First-principles data

1. Al2In2N5Y (space group Cm), +2% uniaxial strain along [010]: GGA-PBE a-axis lattice constant 11.40 Å, lattice constant b 3.466 Å, unit-cell parameter c 8.393 Å, density 5.201 g/cm3, mean NN distance 2.001 Å, shortest Al–X distance (X in the first shell) 1.897 Å
2. NbReS4 (space group P-6m2), at 2 GPa: rev-vdW-DF2 a-axis lattice constant 3.252 Å, unit-cell parameter c 11.56 Å, density 6.388 g/cm3, mean NN distance 2.429 Å, shortest S–X distance (X in the first shell) 2.400 Å, maximum first-shell S–neighbour separation r_max 2.458 Å
3. AlNi (space group R-3m), +1.6% biaxial strain in the (0001) plane: GGA-PBE a-axis lattice constant 2.775 Å, unit-cell parameter c 11.61 Å, density 5.512 g/cm3, mean NN distance 2.513 Å, shortest Al–X distance (X in the first shell) 2.513 Å, maximum first-shell Al–neighbour separation r_max 2.775 Å [experimental value: unstrained AlNi (B2, Pm-3m): density = 5.9 g/cm³]
4. GeSe2, sheet: GGA-PBEsol a-axis lattice constant 3.561 Å, mean NN distance 2.551 Å, thickness t measured between outermost atomic centres 3.022 Å
5. α-NaOH (space group Cmcm), started as Cmcm: GGA-PBE a-axis lattice constant 3.435 Å, unit-cell parameter c 3.420 Å, density 1.957 g/cm3, mean NN distance 1.425 Å, minimum Na–neighbor distance d_min 2.332 Å [experimental value: a = 3.404 Å (alpha, orthorhombic, 300 K, Cmcm setting, synchrotron powder X-ray diffraction, on the paper's own axes), density = 2.03 g/cm³]
6. CoGe4Pt3 (space group Pm), -0.8% biaxial strain in the (010) plane: GGA-PBE a-axis lattice constant 5.563 Å, lattice constant b 3.719 Å, unit-cell parameter c 6.109 Å, density 12.28 g/cm3, mean NN distance 2.451 Å, shortest Pt–X distance (X in the first shell) 2.420 Å
7. Fe3Ni2 (space group C2/m): GGA-PBEsol a-axis lattice constant 11.48 Å, lattice constant b 3.972 Å, unit-cell parameter c 2.422 Å, density 8.680 g/cm3, mean NN distance 2.399 Å, lattice parameter β (conventional cell) 99.31 °
8. ordered AlP0.5As0.5 (space group P-4m2), +2% uniaxial strain along [110]: GGA-PBEsol a-axis lattice constant 3.970 Å, unit-cell parameter c 11.07 Å, density 3.045 g/cm3, mean NN distance 2.412 Å, shortest P–X distance (X in the first shell) 2.390 Å, maximum first-shell P–neighbour separation r_max 2.391 Å
9. LaNaO6Ti2 (space group P4/mmm): GGA-PBEsol a-axis lattice constant 3.855 Å, unit-cell parameter c 7.801 Å, density 5.064 g/cm3, mean NN distance 2.079 Å, shortest La–X distance (X in the first shell) 2.644 Å, maximum first-shell La–neighbour separation r_max 2.726 Å
10. In2AlP2As (space group Cm): GGA-PBEsol a-axis lattice constant 13.60 Å, lattice constant b 4.100 Å, unit-cell parameter c 5.800 Å, density 4.459 g/cm3, mean NN distance 2.445 Å, lattice parameter β (conventional cell) 115.1 °
11. Co2RhNiP2 (space group P-62m), at 10 GPa: GGA-PBE a-axis lattice constant 5.986 Å, unit-cell parameter c 6.467 Å, density 8.474 g/cm3, mean NN distance 2.252 Å, shortest Co–X distance (X in the first shell) 2.330 Å, maximum first-shell Co–neighbour separation r_max 2.865 Å
12. CaSc2Sn2 (space group P4mm), at 4 GPa: GGA-PBEsol a-axis lattice constant 4.748 Å, unit-cell parameter c 6.750 Å, density 4.010 g/cm3, mean NN distance 2.810 Å, shortest Sn–X distance (X in the first shell) 2.738 Å, maximum first-shell Sn–neighbour separation r_max 2.940 Å
13. Li3O4V (space group Pmn21): GGA-PBEsol a-axis lattice constant 6.294 Å, lattice constant b 5.423 Å, unit-cell parameter c 4.922 Å, density 2.683 g/cm3, mean NN distance 1.805 Å, shortest V–X distance (X in the first shell) 1.713 Å [experimental value: a = 6.336, b = 5.456, c = 4.96 Å (powder X-ray diffraction, on the paper's own axes)]
14. CuAu-ordered Ga0.5Al0.5As (space group P-4m2): GGA-PBEsol a-axis lattice constant 4.013 Å, unit-cell parameter c 5.670 Å, density 4.483 g/cm3, mean NN distance 2.457 Å
15. Pb2TiTaO6 (space group P4/mmm), +1.6% uniaxial strain along [110]: GGA-PBE a-axis lattice constant 4.048 Å, unit-cell parameter c 8.071 Å, density 9.286 g/cm3, mean NN distance 2.160 Å, shortest Ti–X distance (X in the first shell) 2.024 Å, maximum first-shell Ti–neighbour separation r_max 2.026 Å
16. MoTaTe4 (space group P-6m2), +2.4% biaxial strain in the (0001) plane: rev-vdW-DF2 a-axis lattice constant 3.692 Å, unit-cell parameter c 13.68 Å, density 8.093 g/cm3, mean NN distance 2.784 Å, shortest Ta–X distance (X in the first shell) 2.806 Å, maximum first-shell Ta–neighbour separation r_max 2.806 Å